PBEsol predicts that ordered K<sub>3</sub>Ta<sub>0.5</sub>Nb<sub>0.5</sub>Se<sub>4</sub> in R3 has an average volume per atom of 31.5 Å³/atom. r2SCAN+D3(BJ) predicts that SnBaO<sub>2</sub>S in P4/mmm has an average volume per atom of 17.7 Å³/atom. PBEsol gives WRu<sub>3</sub>O<sub>8</sub> in R-3 (+0.8% biaxial strain in the (0001) plane) an average volume per atom of 9.7 Å³/atom. r2SCAN gives PbCdSeTe in R3m (+1.5% uniaxial strain along [11-20]) an average volume per atom of 28.8 Å³/atom. PBEsol predicts that CdMnS2 in Cm has an average volume per atom of 22.3 Å³/atom. LAK predicts that CrTa<sub>2</sub>N<sub>3</sub> in P-62m (at 3 GPa) has an average volume per atom of 11.0 Å³/atom. PET-OMat-S (machine-learned potential) predicts that ordered Sc<sub>3</sub>Ga<sub>0.5</sub>Al<sub>0.5</sub>C in P4/mmm has an average volume per atom of 18.2 Å³/atom. PBE+D3(BJ) predicts that GaSbSeTe<sub>2</sub> in C2/m has an average volume per atom of 27.2 Å³/atom. PBEsol predicts that PbSn3O8 in Cmmm has an average volume per atom of 12.7 Å³/atom. PBEsol predicts that ordered Cd<sub>0.5</sub>Zn<sub>0.5</sub>O in I4<sub>1</sub>/amd has an average volume per atom of 11.4 Å³/atom. SevenNet-0+D3(BJ) (machine-learned potential) predicts that HgCl (mercury monochloride) in I4/mmm (+1% biaxial strain in the (100) plane) has an average volume per atom of 27.9 Å³/atom. As measured, unstrained HgCl (I4/mmm) has a volume of 27.35 Å³/atom (diffraction). PBE+D3 predicts that InGa3Sb4 in Amm2 (at 4 GPa) has an average volume per atom of 29.1 Å³/atom. rev-vdW-DF2 gives MnBi2P2I2 in R-3m an average volume per atom of 27.7 Å³/atom. PET-MAD-S 1.6 (machine-learned potential) gives TiSiC<sub>2</sub> in P3m1 (at 6 GPa) an average volume per atom of 11.3 Å³/atom. PET-OMat-S (machine-learned potential) predicts that MnS in Fm-3m (remark: not the ground state) has an average volume per atom of 15.4 Å³/atom. Experimentally, it has a volume of 17.82 Å³/atom (diffraction). r2SCAN gives CdO in P63mc an average volume per atom of 16.3 Å³/atom. As measured, CdO (Fm-3m) has a volume of 12.95 Å³/atom (diffraction).